Simulation summary

Crystal	Symmetry	Functional	Remark	Result	experiment
SrV3NSe4	Amm2	r2SCAN meta-GGA	-	crystal density 4.92 g/cm^3; E_compound − E_competing phases 266 meV per atom; E_coh 4.53 eV/atom	-
ZnMn2SiS5	C2	r2SCAN+rVV10	-	maximum local magnetic moment 4.11 Bohr magnetons; magnetic polarization J 0.00 T; energy gain of the FM state over the most stable alternative spin configuration -123 meV per magnetic atom	-
L10 NiPt	P4/mmm	OFR2	-	maximum local magnetic moment 0.77 Bohr magnetons; magnetic polarization J 0.48 T; magnitude of the spin polarization at the Fermi level 57 %; energy gain of the FM state over the most stable alternative spin configuration 31 meV per magnetic atom	Ni0.5Pt0.5 (alloy, Fm-3m): ordered moment 0.28 μB (for Ni, magnetic diffuse neutron scattering), saturation moment per atom 0.22 μB (average moment per atom)
La2ZnNiS6	P21/c	r2SCAN+rVV10	-	average volume per atom 20.2 Å³ per atom	-
Ba4P2S (2 1 1) surface	I-42d	r2SCAN+rVV10	perhaps lowered by a distortion	surface energy 0.68 J/m2	-
LiLa4MoTc2O12	P-1	HSE06 hybrid DFT	-	maximum local magnetic moment 1.64 Bohr magnetons; magnetic polarization J 0.14 T; energy gain of the FM state over the most stable alternative spin configuration -130 meV per magnetic atom	-
MoReOs8	Amm2	r2SCAN meta-GGA	-	crystal density 21.06 g/cm^3; E_compound − E_competing phases 31 meV per atom; E_coh 7.85 eV/atom; density of states at the Fermi level 0.64 per eV per atom	-
Rb3UTe4 (0 1 1) surface	P2/c	r2SCAN+rVV10	-	surface energy 0.33 J/m2	-
cubic WC	-	r2SCAN meta-GGA	-	crystal density 15.64 g/cm^3; E_coh 7.48 eV/atom; density of states at the Fermi level 0.498 per eV per atom	WC (hexagonal, P-6m2): cohesive energy 8.31 eV per atom (atomization energy from thermochemical data at 298 K); WC (simple hexagonal, P-6m2): density 15.7 g/cm³
Li2PO3F (11-20) surface	R-3	r2SCAN meta-GGA	-	ionisation energy 7.67 eV	-
CuBeO2	P-4m2	r2SCAN+U	-	ΔE_f -1.90 eV/atom	-
CrNb6O7	R-3	r2SCAN meta-GGA	-	average volume per atom 12.2 Å³ per atom	-
Sc2Be3C3	P6_3/mmc	r2SCAN+rVV10	-	theoretical band-gap energy 0.05 eV	-
ZrNb2O7	C2/c	r2SCAN meta-GGA	-	ΔE_f -3.13 eV/atom	-
SrWBS5	P-1	r2SCAN meta-GGA	-	average volume per atom 22.5 Å³ per atom	-
Ti2Cr2AlC3	P63/mmc	DFT (PBEsol)	-	crystal density 5.22 g/cm^3; E_compound − E_competing phases 4 meV per atom; density of states at the Fermi level 0.52 per eV per atom	-
Tl2CdSe2	Ibam	HSE06+D3	-	theoretical band-gap energy 1.34 eV	-
RhSF	C2/m	HSE06 hybrid DFT	-	theoretical direct band gap 2.15 eV	-
Ti4Mn3Fe (2 1 1) surface	Im-3m	r2SCAN meta-GGA	-	surface energy 2.08 J/m2	-
Zr(HPO4)F2	Pma2	r2SCAN+rVV10	-	average volume per atom 11.8 Å³ per atom	-
BiSb2Se5	C2/m	r2SCAN+rVV10	-	average volume per atom 28.1 Å³ per atom	-
W4Si3	I4/mmm	r2SCAN meta-GGA	-	average volume per atom 14.2 Å³ per atom	-
ScAlNb2Te6	P-3m1	HSE06+D3	-	theoretical direct band gap 0.54 eV; crystal density 6.39 g/cm^3	-
Ru3Ge	P21	r2SCAN meta-GGA	-	crystal density 11.21 g/cm^3; E_compound − E_competing phases 42 meV per atom; density of states at the Fermi level 0.57 per eV per atom	-